We ran WC on Zr4NbN5 (R-3m, No. 166) and found that its volume is 12 Å³ per atom. We ran r2SCAN on Mg2CdZnS4 (P3m1, No. 156) and found that its volume is 22 Å³ per atom. When Sc3WN4 (P2/c, No. 13) is calculated with PET-OMat-S (machine-learned potential), the volume is 11 Å³ per atom. We ran PBEsol on ScIn2AlN4 (I4/mmm, No. 139) and found that its volume is 11 Å³ per atom. When Cu2CdSnTe4 (I-42m) (-1.2% biaxial strain in the (110) plane) is calculated with BEEF-vdW, the volume is 32 Å³ per atom. When CdZn4S2Se3 (Imm2) (-1% biaxial strain in the (100) plane) is calculated with PBEsol, the volume is 22 Å³ per atom. Measurements on Te (P3221) find a volume of 33.77 Å³/atom (diffraction). We ran PBEsol on trigonal tellurium (P3221, No. 154) and found that its volume is 32 Å³ per atom. We ran PET-OMAD-S (machine-learned potential) on NiPt3Si8 (Pm-3m, No. 221) (+1.2% (110) biaxial strain) and found that its volume is 15 Å³ per atom. When TiWV2C4 (C2/m) is calculated with PBEsol, the volume is 9 Å³ per atom. We ran r2SCAN on Pb2ZrSnO6 (Pmm2) and found that its volume is 14 Å³ per atom. We ran PET-OMat-S (machine-learned potential) on Sn5Ge4Si3 (P3m1) and found that its volume is 28 Å³ per atom. We ran HSE06 on Cd3HgSeS3 (Imm2) and found that its volume is 27 Å³ per atom.